Computed values

With HSE06, we obtain for CuAcO2 (R-3m) a calculated Eg (direct) of 3.87 eV.
Calculations on Sn2PO4F (P-421m) with r²SCAN+rVV10 yield a calculated Eg (direct) of 3.08 eV.
Calculations on Ta6Zr2O19 (P63/mcm) with r²SCAN+rVV10 yield a calculated Eg (direct) of 3.92 eV.
With HSE06, we obtain for MnS2C2N2 (C2/m) a calculated Eg (direct) of 3.91 eV.
Calculations on MoCuO4 (Cmcm) with r²SCAN+U yield a calculated Eg (direct) of 1.12 eV.
With r²SCAN+U, we obtain for W2Cr3O10 (P42nm) a calculated Eg (direct) of 1.43 eV.
With HSE06, we obtain for V2Al2O7 (P-1) a calculated Eg (direct) of 2.48 eV.
With r²SCAN+rVV10, we obtain for Al3LaTe6 (P4/ncc) a calculated Eg (direct) of 1.66 eV.
With r²SCAN+U, we obtain for KCeCl3 (Pnma) a calculated Eg (direct) of 0.17 eV.
Calculations on Sr2Ga4Al2O11 (R-3c) with r²SCANh yield a calculated Eg (direct) of 4.84 eV, a bandgap calculated with spin–orbit coupling (SOC) of 4.78 eV, a D_calc of 4.65 g/cc and an energy above the lowest-energy combination of other phases of 33 meV per atom.
Calculations on FeS (P-62m) with HSE06 yield a calculated Eg (direct) of 2.32 eV. As measured, FeS (hexagonal troilite, P-62c) has a band gap of 0.04 eV.
Calculations on Zn2Sr2SiN4 (P-1) with r2SCAN yield a calculated Eg (direct) of 1.02 eV.
Calculations on GeV2S5 (P-1) with r²SCAN+rVV10 yield a calculated Eg (direct) of 0.35 eV.
Calculations on ScCuS2 (P3m1) with HSE06 yield a calculated Eg (direct) of 2.76 eV, a D_calc of 3.89 g/cc and an energy above the lowest-energy combination of other phases of -27 meV per atom. In experiments on it, the smallest direct gap is 2.3 eV (optical absorption).
With r²SCAN+rVV10, we obtain for MgGa2TiO6 (P2/c) a calculated Eg (direct) of 3.63 eV.
With HSE06, we obtain for CuCrO2 (R-3m) a calculated Eg (direct) of 3.53 eV, a D_calc of 5.61 g/cc and an energy above the lowest-energy combination of other phases of -61 meV per atom. When it is measured, the smallest direct gap is 3.24 eV (powder, 295 K, diffuse reflectance).
With HSE06, we obtain for Cu2BaO3 (I41/amd) a calculated Eg (direct) of 2.73 eV and a bandgap calculated with spin–orbit coupling (SOC) of 2.73 eV.
With HSE06, we obtain for rock-salt SrTe (Fm-3m) a calculated Eg (direct) of 3.29 eV. When SrTe (Fm-3m) is measured, the smallest direct gap is 3.6 eV (optical spectroscopy).
Calculations on GaSbO4 (I41/a) with HSE06 yield a calculated Eg (direct) of 2.69 eV.
With r²SCAN+rVV10, we obtain for RhBiO3 (Cmcm) a calculated Eg (direct) of 1.22 eV.
Calculations on Bi7Nd12Na15O36 (P1) with HSE06 (remark: 4f levels left out) yield a calculated Eg (direct) of 2.79 eV and a bandgap calculated with spin–orbit coupling (SOC) of 2.43 eV.
Calculations on Ag2ZnSiS4 (I-4) with r²SCANh yield a calculated Eg (direct) of 2.97 eV, a D_calc of 4.37 g/cc and an energy above the lowest-energy combination of other phases of -18 meV per atom. As measured, Ag2ZnSiS4 (monoclinic, Pc) has a band gap of 3.28 eV (direct) and a density of 4.366 g/cm³ (calculated from X-ray cell).
Calculations on MnLiAs (P4/nmm) with HSE06 yield a calculated Eg (direct) of 1.92 eV.
With r²SCAN+rVV10, we obtain for InGeTe3 (R-3) a calculated Eg (direct) of 0.98 eV.
Calculations on ZnY2GeO6 (P21/c) with r2SCAN yield a calculated Eg (direct) of 4.27 eV.
Calculations on AgTaSb2S6 (Pbcn) with r²SCAN+rVV10 yield a calculated Eg (direct) of 1.01 eV.
Calculations on AlCdMgLiTe4 (I-4) with HSE06 yield a calculated Eg (direct) of 2.81 eV.
Calculations on BaMoS3 (P21/m) with r2SCAN yield a calculated Eg (direct) of 0.84 eV.
With HSE06, we obtain for Ba4MnFeWSbO12 (P42mc) a calculated Eg (direct) of 2.05 eV.
Calculations on HfNa2S3 (C2/m) with HSE06 yield a calculated Eg (direct) of 3.19 eV, a D_calc of 4.25 g/cc and an energy above the lowest-energy combination of other phases of -165 meV per atom.
Calculations on Al4GeO8 (P21/c) with HSE06 yield a calculated Eg (direct) of 5.89 eV, a D_calc of 4.58 g/cc and an energy above the lowest-energy combination of other phases of 39 meV per atom. Experiment gives Al4GeO8 (phase not stated) a density of 3.63 g/cm³.
Calculations on BeCN2 (P21/c) with HSE06 yield a calculated Eg (direct) of 3.07 eV.